First-principles data

formula & symmetry & case & theory & remark & result & experiment \\
\hline
K$_{2}$Li$_{4}$SbAs & #25 & - & HSE06 & - & calculated band gap 1.29 eV & - \\
wurtzite MgTe & - & -4.5% uniaxial strain parallel to [11$\bar{2}$0] & HSE06 & - & volume 33.1 Å³/atom & unstrained MgTe (P63mc): volume = 33.00 Å³/atom (diffraction) \\
NiSi$_{2}$P$_{3}$ & #44 & +1.5% uniaxial strain parallel to [001] & r²SCAN & - & density of states within about 0.2 eV of the Fermi level 0.203 states/eV per atom; energy relative to the unstrained cell 1.585 meV/atom; uniaxial stress, positive in tension 2.101 GPa & - \\
BaMnZnF$_{6}$ & #149 & - & HSE06+BSE & - & binding energy of the lowest direct exciton 1.702 eV; refractive index at 589 nm with excitons 1.476 & - \\
CaWO$_{4}$ & #166 & - & r²SCAN & - & formation energy -2.62 eV/atom & CaWO4 (I41/a): formation enthalpy = -387 kcal/mol (298 K) \\
FeRuAu$_{2}$O$_{8}$ & #82 & - & SevenNet-0 (machine-learned potential) & doubtful: it relaxed to a cell whose proportions differ from the given one's by over 8%; without LO-TO splitting & highest zone-center phonon frequency 778 cm-1 & - \\
Zr$_{3}$Ni$_{3}$Ge$_{2}$Si & #189 & - & MACE-MPA-0 (machine-learned potential) & - & lowest optical phonon at the zone centre (negative if imaginary) 111.2 cm⁻¹ & - \\
ordered Mg$_{0.5}$Zn$_{0.5}$S & #26 & -3.6% uniaxial strain parallel to [010] & HSE06 & - & calculated band gap 3.72 eV & - \\
Sr$_{4}$SO$_{3}$ & #215 & - & PBEsol & doubtful & hole mass (harmonic mean over directions) 3.106 m_e & - \\
ZnAl$_{2}$B$_{6}$ & #191 & 50% unlike-species pairs, P6/mmm ordering & r²SCAN & - & volume 8.6 Å³/atom & - \\
Ca$_{4}$As$_{2}$ClI & #166 & - & SCAN+rVV10 & doubtful: it includes the strain energy of another functional's geometry & formation energy -1.79 eV/atom & - \\
ErZrCo$_{2}$ & #225 & - & r2SCAN-L & - & density of states within about 0.2 eV of the Fermi level 0.456 states/eV per atom; mean Fermi velocity 4.576 10⁵ m/s; spin polarisation near the Fermi level 34.09 %; largest spin moment on one atom 2.671 μB & - \\
TiFe$_{2}$Al & #123 & -0.75% equibiaxial strain in (100) & PET-OMat-S (machine-learned potential) & - & volume 12.3 Å³/atom & - \\
Pb2CdSSe2 & I4mm & +1.6% biaxial strain in the (001) plane & LDA & - & density of states within about 0.2 eV of the Fermi level 0.086 states/eV per atom & - \\
ScSn$_{2}$N$_{3}$ & #164 & - & HSE06 & - & calculated band gap 0.00 eV & - \\
Pd$_{2}$AuSn & #123 & - & PBEsol & - & density of states within about 0.2 eV of the Fermi level 0.630 states/eV per atom; mean Fermi velocity 4.430 10⁵ m/s; shear modulus (Hill average) 37.02 GPa; Young's modulus (Hill average) 103.4 GPa; elastic constant C11 207.4 GPa; elastic constant C12 133.7 GPa & - \\
AlH3 & R-3c & at 5 GPa & r²SCAN & - & volume 7.4 Å³/atom & AlH3 (Pnnm) at ambient pressure: volume = 9.52 Å³/atom (293 K, diffraction) \\
Mg$_{3}$Hg$_{2}$ZnTe$_{6}$ & #8 & - & r²SCAN & - & hole mass (harmonic mean over directions) 0.276 m_e & - \\
In$_{2}$Tl$_{2}$Al$_{3}$As$_{7}$ & #160 & - & r²SCAN & - & formation energy -0.32 eV/atom & - \\
C10H10Cl2CdN6O2 & P-1 & - & r2SCAN+D3(BJ) & - & formation energy -0.33 eV/atom & - \\
Nb$_{6}$NiPt & #200 & - & r2SCAN+rVV10 & - & formation energy -0.26 eV/atom & - \\
WMoS$_{3}$Se & - & 2D form, uniaxially strained in-plane by +2%, normal to a shortest lattice vector, remaining dimensions unchanged & HSE06 & without LO-TO splitting & highest zone-center phonon frequency 456 cm-1 & - \\
CaCrMnP$_{2}$ & #119 & - & PBEsol & - & density of states within about 0.2 eV of the Fermi level 0.576 states/eV per atom; spin polarisation near the Fermi level -1.70 %; largest spin moment on one atom 1.615 μB & - \\
ZrVS$_{2}$Se$_{2}$ & #187 & using the MoVS$_{2}$Se$_{2}$ cell parameters & r²SCAN & - & calculated band gap 0.00 eV & - \\